CN₂TaTi₂ (Imm2) | optPBE-vdW | E_form -1.41 eV per atom
CoHf₄Pd (P4/mmm) | MACE-MPA-0 (machine-learned potential) | E_form -0.39 eV per atom
γ-CuTi (P4/nmm), (100) biaxial strain, ε∥ = +2.4%, ε⊥ = 0 | DFT-r2SCAN (remark: without LO-TO splitting) | top zone-centre optical mode 291 cm⁻¹
Cd₃S₂Te (Imm2) | DFT (LDA) | V/N 27.1 Å3/atom
Ca₃CdO₄ (Pmmm), (001) biaxial strain, ε∥ = -1.5%, ε⊥ = 0 | DFT-PBEsol | calculated direct gap Eg,dir 2.830 eV
AlGa₃In₂P₆ (P3m1) | PET-MAD-S 1.6 (machine-learned potential) | B0 74 GPa
ordered Hf₀.₅Ti₀.₅Cu₂Al (P6̄m2) | DFT-r2SCAN | V/N 14.4 Å3/atom
ordered KTaSe₀.₅S₁.₅ (P3m1) | DD-RSH-CAM+SOC | calculated direct gap Eg,dir 1.286 eV
SbScSe (P4/nmm) | DFT-PBEsol | E_form -1.14 eV per atom
LaLiNaTe₄Y (P2/m) | DFT-r2SCAN | static relative permittivity 18.0
BeS₂Zn (P3m1) | DFT-r2SCAN | V/N 17.0 Å3/atom
CO₃Sr (R3m) | DFT-PBEsol | C13 31.90 GPa | C33 52.74 GPa | C44 22.66 GPa | Poisson's ratio (Voigt–Reuss–Hill average) 0.262 | longitudinal wave velocity of the polycrystalline aggregate 5.040 km/s | transverse wave speed cT in a polycrystalline solid 2.861 km/s [measured: CO3Sr (Pnma): longitudinal speed of sound = 5.3 km/s (isotropic average from Brillouin elastic constants), transverse speed of sound = 2.8 km/s (isotropic average from Brillouin elastic constants)]